Computed values

When cubic Ga1 Pd1 Sn1 (100) (#216) is calculated with r²SCAN, the work function is 4.44 eV.

When cubic Ru1 Th1 (#221) is calculated with r²SCAN, the largest atomic moment is 0.44 μB, the magnetisation is 0.00 T, the size of the spin polarisation at Fermi level is 0.00 % and the lead of parallel spins over the best other order is -12.3 meV per magnetic atom.

When GdAg11GaAs3Se16 (Cm) is calculated with r²SCAN, the energy of formation is -0.29 eV/atom.

When orthorhombic Hf1 Zr2 (100) (#63) is calculated with r²SCAN, the surface energy is 1.73 J/m2.

When La3Al5O12 garnet is calculated with PBEsol ΔSCF, scaled to measurement, the estimated energy of Ce³⁺'s lowest 4f-5d absorption is 2.30 eV.

When rhombohedral Bi8 S3 (#166) is calculated with r²SCAN+rVV10, the energy of formation is -0.17 eV/atom.

We ran r²SCAN on monoclinic As8 Ni4 Zr7 (#6) and found that its energy of formation is -1.04 eV/atom.

When rhombohedral Cs1 N5 Y2 Zr2 (#166) is calculated with r²SCAN, the volume is 15.3 Å³/atom.

When monoclinic Au2 Cr3 Ir2 (001) (#10) is calculated with r²SCAN, the surface energy is 0.97 J/m2.

We ran r²SCAN on chalcopyrite-type ZnSiP2 and found that its volume is 18.9 Å³/atom.

When monoclinic LiHCO3 (#14) is calculated with r²SCAN+rVV10, the energy of formation is -1.65 eV/atom.

We ran r²SCAN+rVV10 on rhombohedral Al1 Co1 Si2 Te6 (#146) and found that its net moment is 0.00 μB/atom.

We ran r²SCAN+rVV10 on cation-ordered orthorhombic ZnTiN2 and found that its density is 4.94 g/cm³, its energy above competing phases is -40 meV/atom and its cohesive energy is 5.15 eV/atom.

When monoclinic Li1 N5 Ta3 Ti1 (#5) is calculated with r²SCAN, the resistivity times mean free path is 163.2 10⁻¹⁶ Ω m², the resistivity times mean free path, along the best axis is 92.5 10⁻¹⁶ Ω m², the resistivity times mean free path, along the worst axis is 419.1 10⁻¹⁶ Ω m² and the spin polarisation of the current, negative for the minority spin is 0.00 %.

When orthorhombic Sb1 Sc3 Te2 (#71) is calculated with r²SCAN+rVV10 (remark: 94% if the elements aren't told apart), the share of the equilibrium shape on its main form of face is 60 %.

When orthorhombic Bi2 Cs2 Hg1 In1 (#72) is calculated with r²SCAN+rVV10, the bulk modulus is 18 GPa.

When orthorhombic Ag1 Ca1 Ge1 (100) (#62) is calculated with r²SCAN (remark: on (100), with the saddle 0.22 eV below the gas), the barrier to splitting gaseous NH3 in r2SCAN is 0.00 eV.

When Co2ZrSn (Fm-3m) is measured, the saturation moment per atom is 0.378 μB (L2_1). We ran r²SCAN on Heusler Co2ZrSn (#225) and found that its largest atomic moment is 1.26 μB, its magnetisation is 0.38 T, its size of the spin polarisation at Fermi level is 100 % and its lead of parallel spins over the best other order is 118 meV per magnetic atom.

We ran r²SCAN on orthorhombic C2 In3 K1 (#71) and found that its volume is 23.4 Å³/atom.

We ran RPBE on trigonal In3 Ni1 (11-21) (#164) (no spin) and found that its surface energy is 0.42 J/m2.

When trigonal Cs1 Lu1 Te4 Zn2 (#164) is calculated with r²SCAN+rVV10, the volume is 32.8 Å³/atom.

We ran the study of a defect (r²SCAN+rVV10, along one configuration coordinate) on a Zn_Ga center in triclinic Ga2C4H12Te2IBr (#1) and found that its width of the defect's emission band at half its height, at 300 K is 0.37 eV and its defect's Huang-Rhys factor is 22.6.

When cubic ordered Zr0.75Ti0.25C (#221) is calculated with r²SCAN, the energy of formation is -0.93 eV/atom.

When La17GdCu6O36 (C2/m) is calculated with r²SCAN+U (remark: the magnetic order is undecided), the largest atomic moment is 6.88 μB, the magnetisation is 0.09 T and the lead of parallel spins over the best other order is 0.0 meV per magnetic atom.

When Hf4GeB6 (P-6m2) is calculated with r²SCAN, the net moment is 0.00 μB/atom.

We ran HSE on monoclinic B2 Mg1 O4 (#4) and found that its calculated band gap is 8.33 eV.

When trigonal Al6 Be8 Ge2 Mg3 N16 (#164) is calculated with HSE, the least vertical distance from the electrons' band to the next, near its edge, in HSE06, up to 5 eV is 0.56 eV.

We ran r²SCAN+rVV10 on tetragonal Ca1 Cd1 F6 Pb1 (#129) and found that its bulk modulus is 95 GPa.

We ran r²SCAN on Ba8Hf6O19 (P4/mmm) and found that its elongation of the equilibrium shape is 1, its flatness of the equilibrium shape is 2.04, its share of the equilibrium shape on its main form of face is 51 % and its mean surface energy of the equilibrium shape is 0.84 J/m².

When Y3NbO7 (R-3m) is calculated with r²SCAN, the volume is 13.0 Å³/atom.

We ran r²SCAN+U on tetragonal O10 Re2 Ti3 (#136) and found that its bulk modulus is 244 GPa.

We ran r²SCAN+rVV10 on Mg3SiTe (P63mc) and found that its shear modulus is 19 GPa and its Young's modulus is 47 GPa.